crystal, space group, case, theory, result, observed
orthorhombic BiInNi2, #31, uniaxial strain ε = +3.6% along [010], DFT-PBEsol, a-axis length 3.931 Å; b lattice parameter 6.667 Å; lattice constant c 5.225 Å; crystallographic density Dx 10.70 g/cm^3; mean NN distance 2.578 Å; shortest Ni–neighbor distance in the first coordination shell 2.481 Å, -
chalcopyrite silver aluminum selenide, #122, -, revTPSS, average volume per atom 24.6 A^3/atom, volume = 23.83 Å³/atom (diffraction)